Calculated properties

formula	space group	system	theory	result	experiment
Al₃P₂As	P3m1, #156	-	PBEsol	formation energy -0.52 eV/atom	-
ordered In₀.₇₅Ga₀.₂₅Se	P3m1, #156	P_Se defect (site 1 of 4), 1-in-16 replacement	PBE+D3(BJ)	lattice constant a 3.979 Å; lattice constant c 16.37 Å; mean distance from the doped site to its 3 nearest neighbours 2.503 Å; change in volume per atom -1.069 %	-
ScGaAl₂O₆	R3, #146	-	MACE-MPA-0+D3(BJ) (machine-learned potential)	formation energy -3.06 eV/atom	-
rhombohedral In₂O₃	-	-	LDA	volume 12.3 Å³/atom	volume = 12.61 Å³/atom (diffraction)